First-principles data

Within MACE-MPA-0 (machine-learned potential), Nb4Mo3Ni [Pmmm] is found to have a volume of 16.4 Å³ per atom. MgLaSn [I4/mmm] was studied in DFT-PBEsol, where its volume equals 27.9 Å³ per atom. tetragonal MgPtSi [No. 129] was studied in DFT (LDA), where its volume equals 16.6 Å³ per atom. Within DFT-HSE06, tetragonal NiPtCu₈ [No. 83] (under biaxial strain of +1.6% in the (001) plane) is found to have a volume of 12.3 Å³ per atom. Rb2CdO2 [Ibam] was studied in DFT-r2SCAN, where its volume equals 21.3 Å³ per atom. Within DFT-r2SCAN, MgSnP2O8 [C2/m] (-0.5% biaxial strain in the (100) plane) is found to have a volume of 11.3 Å³ per atom. Within DFT-r2SCAN, rhombohedral GaAlN₂ [No. 160] (under biaxial strain of +1.2% in the (0001) plane) is found to have a volume of 11.1 Å³ per atom. rhombohedral HgGa₄P₄Te [No. 160] was studied in DFT-HSE06, where its volume equals 22.7 Å³ per atom. Within r2SCAN+D3(BJ), beta-TeO₃ (uniaxial strain ∥ [0001]: +0.8%) is found to have a volume of 11.3 Å³ per atom. When unstrained TeO3 (R-3c) is measured, the volume is 11.35 Å³/atom (diffraction). Within DFT (LDA), cubic LiNbPtZn [No. 216] is found to have a volume of 13.9 Å³ per atom. Within SCAN, Pd2CuAs [Fm-3m] is found to have a volume of 14.1 Å³ per atom. tetragonal CeTaSbO [No. 129] was studied in DFT-HSE06, where its volume equals 20.8 Å³ per atom. Within vdW-DF-cx, rhombohedral LaNiCu₂ [No. 160] is found to have a volume of 17.4 Å³ per atom. ZnCdP4 [Pc] was studied in BEEF-vdW, where its volume equals 22.2 Å³ per atom. Sr3InO [Pm-3m] (-1% biaxial strain in the (001) plane) was studied in rev-vdW-DF2, where its volume equals 27.8 Å³ per atom. Within MACE-MPA-0 (machine-learned potential), BeZn3Te4 [Pm] is found to have a volume of 28.1 Å³ per atom. tetragonal SrPtAl₃ [No. 107] was studied in sX-LDA, where its volume equals 20.0 Å³ per atom. Ti2RhPtGe2 [P-6m2] was studied in PET-OMat-S (machine-learned potential), where its volume equals 15.3 Å³ per atom. Within r2SCAN-L, NaGaSe2 [I-42d] is found to have a volume of 26.1 Å³ per atom. Within r2SCAN+SOC, monoclinic WTiSi₂ [No. 11] is found to have a volume of 14.4 Å³ per atom. Within PET-OMat-S (machine-learned potential), 15R-SiC is found to have a volume of 10.5 Å³ per atom. Experimentally, SiC (P3m1) has a volume of 10.33 Å³/atom (diffraction). Within DFT (LDA), trigonal Ti₆N [No. 162] is found to have a volume of 14.5 Å³ per atom. Within DFT-PBEsol, trigonal Au₂AgGa₂ [No. 164] is found to have a volume of 18.3 Å³ per atom. Within DFT-r2SCAN, Zn3Se2Te [P3m1] is found to have a volume of 24.6 Å³ per atom.